HSE06 gives ZrRhCuSn (F-43m) (remark: doubtful) a calculated energy band gap of 0.2 eV. optB88-vdW predicts that monoclinic Al2SSe2 (Cm) has a calculated energy band gap of 1.5 eV. HSE06 gives tetragonal AgScSe2 (I-42d) a calculated energy band gap of 2.6 eV. SCAN0 gives rhombohedral Sr2BiI (R-3m) a calculated energy band gap of 2.4 eV. HSE03 predicts that B2 MnPd (Pm-3m) (+5.4% shear strain between [110] and [001]) (remark: not the ground state) has a calculated energy band gap of 0.0 eV. In experiments on unstrained MnPd (P4/mmm), the band gap is 0 eV (metallic, no gap). ωB97X predicts that monoclinic ordered Sn0.25Si0.375Ge0.375 (Pm) (+2% uniaxial strain along [001]) has a calculated energy band gap of 4.8 eV. GW (G₀W₀@HSE06) predicts that monoclinic ordered Ga0.5Al1.5NP (Pm) has a calculated energy band gap of 2.1 eV. N12-SX predicts that cubic CaMgLaAg (F-43m) has a calculated energy band gap of 0.0 eV. vdW-DF3-opt2 gives Ca2AlTaO6 (R-3) a calculated energy band gap of 4.2 eV. HSE06 predicts that orthorhombic Cd2SnO4 (Pbam) (+0.75% uniaxial strain along [001]) has a calculated energy band gap of 2.0 eV. HSE06 gives ilmenite-type MgGeO3 (R-3) (-1% uniaxial strain along [0001]) a calculated energy band gap of 6.0 eV. As measured, unstrained MgGeO3 (Pbca) has an optical gap of 5.68 eV (polycrystal, 295 K, diffuse reflectance). r²SCAN gives HfZrH4 (P4/mmm) a calculated energy band gap of 0.0 eV. SCAN predicts that cubic Ni3PdIn8 (Pm-3m) has a calculated energy band gap of 0.0 eV. HSEsol gives orthorhombic ZrHfTiO (Immm) a calculated energy band gap of 0.0 eV. r2SCAN+D3(BJ)-ATM predicts that monoclinic ordered LiInS1.5Se0.5 (C2) has a calculated energy band gap of 2.5 eV. HSE06 gives infinite-layer LaNiO2 (-1.6% biaxial strain in the (001) plane) a calculated energy band gap of 0.0 eV.